According to DFT (PBEsol), YPd3P [I4mm] has a cell volume per atom of 16.8 Å³ per atom.
According to EAM (force field), Ru (-1.5% strain applied along the [11-20] axis) has a cell volume per atom of 13.5 Å³ per atom. In the lab, unstrained Ru (P63/mmc) shows a volume of 13.57 Å³/atom (diffraction).
At the DFT (PBEsol) level, CaZnO2 [R-3m] shows a cell volume per atom of 15.7 Å³ per atom.
According to PET-OMat-S (machine-learned potential), Ga2Al2P3Sb [C2] has a cell volume per atom of 22.9 Å³ per atom.